GGA-PBEsol run on SrHfC3N6 (space group R3), La substituting for Sr, 1 in 4 finished: cell spin magnetic moment = 0.998 μB, maximum spin magnetic moment on a single atom = 0.128 μB
WC run on MoPt2-type VPt2, (001) facet, film 16.8 angstroms in thickness finished: density of states within about 0.2 eV of the Fermi energy = 1.047 states/eV per atom
r2SCAN meta-GGA run on Hf2 Se3 Te3 Zr1, 2D form finished: density of states within about 0.4 eV of the Fermi energy = 0.159 states/eV per atom
SevenNet-0 (machine-learned potential) run on O4 Si1 Sn1 (space group P2_1) finished: volume per atom = 16 Å³/atom
r2SCAN meta-GGA run on ZnGa2Te4 (space group C2) finished: volume per atom = 31 Å³/atom
GGA-PBEsol run on Nb2 O8 Ta1 V1 (space group C222) (remark: doubtful: the cell and its end members may not have kept one structure) finished: mixing energy relative to Nb3VO8 and Ta3VO8 in the C222 structure = -1.149 meV/atom
revTPSS run on Ge1 Si3 W2 (space group P2/m), Si(Ge)^{0}, 24-atom supercell, referenced to the pure elements (remark: doubtful: it includes the strain energy of another functional's geometry) finished: E_f = -0.6 eV
GGA-PBEsol run on C1 O1 Sc2 (space group R-3m) finished: volume per atom = 12 Å³/atom
r2SCAN meta-GGA run on As3 B12 Bi1 P6 Sb2 (space group Pm) finished: calculated density = 4.996 g/cm3, mean distance to the closest neighbouring atom = 2.034 angstrom, a = 5.880 angstrom, unit-cell edge length b = 6.766 angstrom, c-axis lattice parameter = 8.294 angstrom, β (conventional cell) = 90.43 degrees
GGA-PBE run on Ni5 Pd1, (100) slab, slab thickness ca. 8 Å, Miller indices {110} in the underlying cubic lattice, Mn substitution at the outermost Ni positions finished: total magnetic moment per atom = 1.7 μB/atom
GGA-PBEsol run on wolframite-type MgWO4 (space group P2/c), (001) surface, 7.4 Å film finished: E_vac − E_CBM = 4.1 eV
GGA-PBEsol run on hexagonal tungsten mononitride (space group P-6m2), (11-20) facet, film 5.7 angstroms in thickness finished: work function = 4.5 eV; vs experiment: WN (phase not stated): work function 5 eV (capacitor top electrode material)
r2SCAN meta-GGA run on Al1 As8 Ga7 (space group Pm), N(As) (site 1 of 6), 1 of 16 replaced finished: ΔE_sub = 1.1 eV
GGA-PBEsol run on rock-salt indium nitride finished: volume per atom = 13 Å³/atom; vs experiment: InN (P63mc): volume 15.39 Å³/atom (diffraction)
GGA-PBE run on Si1 Sn1 (space group P1) finished: density of states within about 0.4 eV of the Fermi energy = 0.090 states/eV per atom
GGA-PBEsol run on CsRbSnI6 (space group F-43m), neutral Rb vacancy, 36-atom cell finished: average outward displacement of the defect's nearest neighbors = 0.080 angstrom, maximum host-atom displacement = 0.080 angstrom
GGA-PBE run on Al1 Ga1 N4 Sc1 Y1 (space group P2/m) finished: m_e* = 0.14 m0
DFT-LDA run on O4 Pb3 Sn1 (space group I4mm), 2D form, 2 layers thick (remark: doubtful) finished: E_vac − E_CBM = 2.2 eV
DFT-LDA run on lithium hafnate (space group C2/m), (100) facet, film 9.3 angstroms in thickness finished: valence band maximum below the vacuum level = 6.3 eV
PBE+D3(BJ) run on La1 Te6 Y1 (space group Amm2), 2D form, thickness 1 layer finished: enthalpy of formation = -1.0 eV atom⁻¹
GGA-PBE run on rock-salt titanium nitride (space group Fm-3m), (001) facet, film 6.4 angstroms in thickness finished: surface formation energy = 1.2 J/m^2
SevenNet-0+D3(BJ) (machine-learned potential) run on Al2 Bi1 La1 O6 (space group P4_2/mcm) finished: enthalpy of formation = -2.8 eV atom⁻¹
GGA-PBE run on cubic aluminum arsenide, (110) facet, film 8.1 angstroms in thickness finished: mean distance to the closest neighbouring atom = 2.457 angstrom, geometric slab thickness excluding atomic radii = 6.567 angstrom, minimum interatomic distance = 2.446 angstrom
PBEsol+D3(BJ) run on BaCuSbF (space group P4/nmm) finished: density of states within about 0.2 eV of the Fermi energy = 0.359 states/eV per atom